ZrHf4CN4 (space group R3m), +2.4% strain along [1-100], no Poisson relaxation by DFT (PBE) -> density of electronic states g(E) within roughly 0.2 eV on either side of the Fermi level 0.310 states/eV per atom, E_strain 8.980 meV atom⁻¹, longitudinal stress in uniaxial tension (+) or compression (−) 10.01 GPa
Cd3Se2Te (space group P3m1), +2% biaxial strain in the (0001) plane by PBEsol+D3(BJ) -> volume 29 Å³/atom
AlNbO4 (aluminum orthoniobate) (space group Cmmm), (010) in-plane biaxial strain of +0.8% by DFT (PBE) -> a-axis length 6.483 Å, unit-cell parameter b 6.551 Å, c-axis length 3.019 Å, crystal density 4.762 g/cm³, average nearest-neighbor distance ⟨dNN⟩ 1.967 Å, minimum first-shell coordination distance d_min of O 1.960 Å
In2Ba3O5F2 (space group I4/mmm) by DFT (PBEsol) -> ΔEf -2.6 eV atom⁻¹
CdAl2O4 (space group Cmcm) by DFT (PBEsol) -> a-axis length 2.884 Å, unit-cell parameter b 9.511 Å, c-axis length 9.722 Å, crystal density 5.739 g/cm³, average nearest-neighbor distance ⟨dNN⟩ 1.954 Å, minimum nearest-neighbour distance for Cd 2.238 Å
Al2NiRu (space group Pmmm), ordering with P4/mmm symmetry, 33% of pairs unlike by DFT (PBEsol) -> volume 13 Å³/atom
V3Ga (vanadium-gallium) (space group Cmmm) by WC -> density of electronic states g(E) within roughly 0.2 eV on either side of the Fermi level 1.033 states/eV per atom, avg. Fermi velocity vF 3.025 10⁵ m/s
AlNiLa2O6 (space group P4/mmm) by vdW-DF-C09 (remark: doubtful) -> largest atomic spin magnetic moment 0.206 μ_B
Sr6CN2Se (space group P4/mmm) by SevenNet-0 (machine-learned potential) -> bulk modulus B0 43 GPa
Ta2Nb3VN6 (space group P3m1), P3m1 order with 10% unlike pairs by r2SCAN meta-GGA -> a-axis length 2.921 Å, c-axis length 17.05 Å, crystal density 10.22 g/cm³, average nearest-neighbor distance ⟨dNN⟩ 2.196 Å
ordered Hg0.25Cd0.75S0.5Se0.5 (space group P3m1), (0001) in-plane biaxial strain of +3% by r2SCAN meta-GGA -> volume 28 Å³/atom
ordered Ga0.5Al0.5As (space group P3m1) by DFT (PBE) -> crystal density 4.326 g/cm³, average nearest-neighbor distance ⟨dNN⟩ 2.483 Å, a-axis length 4.050 Å, c-axis length 6.662 Å, avg. NN distance at the As site (4 neighbors) 2.486 Å
rock-salt carborundum (space group Fm-3m) by PET-OMat-S (machine-learned potential) (remark: without LO-TO splitting) -> maximum zone-center phonon frequency (no LO-TO splitting) 419 cm-1; vs experiment: SiC (3-layer polytype, F-43m): highest zone-centre phonon = 795 cm⁻¹ (Raman)
Ag3Li (space group P63/mmc), (0001) in-plane biaxial strain of +1% by MS2 -> N(EF) 0.312 states/eV per atom
PtNiCu4Ga4 (space group P4mm) by DFT (PBEsol) -> volume 13 Å³/atom
Al2PBi (space group P3m1), (11-20) in-plane biaxial strain of +1.6% by PBE+D3 -> calculated band gap 0.0 eV